Calculated properties

1. Mg2Co5B4 in Fmmm: r²SCAN formation energy -0.19 eV/atom
2. V3CaO6 in C2: r2SCAN+U net magnetic moment 0.00 μB/atom
3. Ni7Sr3N4 in Immm: PBEsol+DMFT at 600 K with a fixed double counting magnetic ions' share of the states at the poorer edge of the gap by DMFT, taken as 0 if there is no gap or a wide band sets it 0.00 %
4. MgSb2O6 in C2/m: r²SCAN volume 12.3 Å³/atom; vs experiment: MgSb2O6 (P42/mnm): volume = 10.97 Å³/atom (diffraction)